Computed values

LaNiCuSi2 (P4/nmm) (+1.5% biaxial strain in the (001) plane) was studied in r²SCAN, where its lattice constant a equals 4.176 Å, its lattice constant c equals 9.613 Å, its density equals 6.285 g/cm³, its mean distance to the nearest neighbour equals 2.547 Å, its shortest distance from Cu to its first shell of neighbours equals 2.467 Å and its longest distance from Cu to its first shell of neighbours equals 2.467 Å.
Within r2SCAN+rVV10, monoclinic AlB2N3 (Cm, no. 8) is found to have a lattice constant a of 12.99 Å, a lattice constant b of 2.627 Å, a lattice constant c of 7.397 Å, a density of 2.752 g/cm³, a mean distance to the nearest neighbour of 1.505 Å and a β of the conventional cell of 119.9 °.
Within r²SCAN, tetragonal Ti12Cu3Ni (I4/mmm, no. 139) (under uniaxial strain of -1% in the [110] direction) is found to have a lattice constant a of 5.766 Å, a lattice constant c of 14.94 Å, a density of 5.510 g/cm³, a mean distance to the nearest neighbour of 2.702 Å, a shortest distance from Ni to its first shell of neighbours of 2.639 Å and a longest distance from Ni to its first shell of neighbours of 2.883 Å.
Within r²SCAN, monoclinic Ir7Al3 (C2/m, no. 12) (biaxially strained by -1% in the (010) plane) is found to have a lattice constant a of 13.30 Å, a lattice constant b of 4.133 Å, a lattice constant c of 5.209 Å, a density of 17.14 g/cm³, a mean distance to the nearest neighbour of 2.516 Å and a shortest distance from Ir to its first shell of neighbours of 2.492 Å.
Within r²SCAN, tetragonal PdAlSn (P4mm, no. 99) (4 GPa) is found to have a lattice constant a of 3.015 Å, a lattice constant c of 11.51 Å, a density of 8.002 g/cm³, a mean distance to the nearest neighbour of 2.766 Å and a mean distance from the Al site to its first shell of neighbours of 2.896 Å.
ScNb3C2P2 (P3m1) (+1% uniaxial strain along [1-100]) was studied in r²SCAN, where its lattice constant a equals 3.327 Å, its lattice constant c equals 11.80 Å, its density equals 6.052 g/cm³, its mean distance to the nearest neighbour equals 2.326 Å, its shortest distance from Nb to its first shell of neighbours equals 2.231 Å and its longest distance from Nb to its first shell of neighbours equals 2.268 Å.
Within PBEsol, tetragonal Sc4TiCd5 (P4/mmm, no. 123) (biaxially strained by -0.5% in the (110) plane) is found to have a lattice constant a of 3.448 Å, a lattice constant c of 17.14 Å, a density of 6.437 g/cm³, a mean distance to the nearest neighbour of 2.961 Å, a shortest distance from Cd to its first shell of neighbours of 2.883 Å and a longest distance from Cd to its first shell of neighbours of 3.496 Å.
monoclinic C16H6F4N2O2 (P2_1/c, no. 14) (6 GPa) was studied in r2SCAN+D3(BJ), where its lattice constant a equals 12.56 Å, its lattice constant b equals 4.330 Å, its lattice constant c equals 10.32 Å, its density equals 2.227 g/cm³, its mean distance to the nearest neighbour equals 1.217 Å and its shortest distance from C to its first shell of neighbours equals 1.076 Å. In the lab, C16H6F4N2O2 (P21/c) shows a = 12.708, b = 4.634, c = 11.596 Å (single crystal, 100 K, synchrotron single-crystal X-ray diffraction, on the paper's own axes).
Within PBEsol, AlB2-type chromium diboride is found to have a lattice constant a of 2.959 Å, a density of 5.523 g/cm³ and a mean distance to the nearest neighbour of 1.888 Å. As measured, CrB2 (P6/mmm) has a = 2.969, c = 3.066 Å (θ, AlB2 type) and a density of 5.22 g/cm³ (pycnometry).
tetragonal zinc tantalate (P4_2/mnm, no. 136) was studied in r²SCAN, where its lattice constant a equals 4.746 Å, its lattice constant c equals 9.209 Å, its density equals 8.378 g/cm³, its mean distance to the nearest neighbour equals 1.996 Å, its shortest distance from O to its first shell of neighbours equals 1.979 Å and its longest distance from O to its first shell of neighbours equals 2.130 Å.
tetragonal MnNi6Ga (P4/mmm, no. 123) (under uniaxial strain of -2.4% in the [001] direction) was studied in PBEsol, where its lattice constant a equals 3.561 Å, its lattice constant c equals 6.819 Å, its density equals 9.159 g/cm³, its mean distance to the nearest neighbour equals 2.461 Å, its shortest distance from Ni to its first shell of neighbours equals 2.457 Å and its longest distance from Ni to its first shell of neighbours equals 2.518 Å.
Within PBEsol, tetragonal TaMnNiRh (I-4m2, no. 119) (under uniaxial strain of +0.75% in the [001] direction) is found to have a lattice constant a of 3.723 Å, a lattice constant c of 7.607 Å, a density of 12.52 g/cm³, a mean distance to the nearest neighbour of 2.633 Å, a shortest distance from Rh to its first shell of neighbours of 2.633 Å and a longest distance from Rh to its first shell of neighbours of 2.661 Å.